r2SCAN+D3(BJ) gives C2H6Cd [P21/c] a density of 2.593 g/cc, an average nearest-neighbor distance of 1.207 angstrom, a lattice parameter along the a axis of 3.824 angstrom, a length of lattice vector b of 7.121 angstrom, a β (conventional cell) of 117.0 deg and a Cd-site bond length averaged over the 2 nearest neighbours of 2.128 angstrom. As measured, C2H6Cd (P21/c) has a = 7.483 Å (single crystal, 150 K, single-crystal X-ray diffraction, on the paper's own axes).